[r²SCAN] triclinic Pt18Sn12Sb24Cl (P1), non-spin-polarized: V/N = 24 Å3/atom
[r²SCAN] Hf3ZrBN3 (Pm-3m): elastic shear modulus = 175 GPa, Young modulus = 425 GPa
[r²SCAN+rVV10] tetragonal In2SiTe (I-42d): crystallographic density Dx = 5.08 g/cm³, energy relative to competing phases = 81 meV per atom, atomization energy per atom = 3.29 eV atom⁻¹
[r²SCAN+rVV10] rhombohedral BaCu2Ga (R-3m): formation energy = -0.2 eV atom⁻¹
[r²SCAN] rhombohedral ZnMnF6 (R-3): elastic shear modulus = 34 GPa, Young modulus = 78 GPa
[a hybrid's calculation of manganese's light (HSE06 ΔSCF on r²SCAN+U's structure, scaled to measurement)] MgZn2S3 (Cmc21), ion: Mn2+, site: Zn: Eem(Mn²⁺) = 2.168 eV
[HSE] orthorhombic Ge4Te3S (Pmn2_1): calculated direct gap Eg^dir = 1.06 eV, calculated band gap with SOC = 0.79 eV, crystallographic density Dx = 5.51 g/cm³, energy relative to competing phases = 88 meV per atom
[r²SCAN+rVV10] trigonal GaSnS3 (P-31m): crystallographic density Dx = 4.20 g/cm³, energy relative to competing phases = 278 meV per atom, atomization energy per atom = 3.55 eV atom⁻¹
[r²SCANh] triclinic VBe8Si7As12P4 (P1): V/N = 18 Å3/atom
[r²SCAN with spin-orbit coupling] rhombohedral YBi16Sc15O48 (R3): valence-band-edge spin splitting calculated with r²SCAN = 0.000 meV, VBM k-linear spin-splitting strength (r2SCAN+SOC) = 0.03 eV Å, r2SCAN Rashba fraction of the VBM spin texture = 0.00 %, CBM spin splitting (r2SCAN) = 55 meV, linear-in-k spin-splitting parameter of the conduction band edge from r²SCAN = 0.11 eV Å
[GGA-PBEsol] V5S4 (I4/m): net magnetic moment μ = 0.0 μB/atom
[r²SCAN+rVV10] orthorhombic Y3Pd2Ag3(010) surface (Cmcm): workfunction = 3.2 eV
[r²SCAN+rVV10] orthorhombic Sc5SbAs2 (Pnma): elastic shear modulus = 45 GPa, Young modulus = 114 GPa
[DFT-LDA] orthorhombic Ni3B (Pnma): net magnetic moment μ = 0.0 μB/atom
[r²SCAN+rVV10] monoclinic CuCdAlTe3 (Cm), Va_Cu^0, μ_Cu at the Cu-rich limit: defect formation enthalpy ΔHf = 0.1 eV
[r²SCAN+U] monoclinic CoTeO4 (P2_1/c): V/N = 11 Å3/atom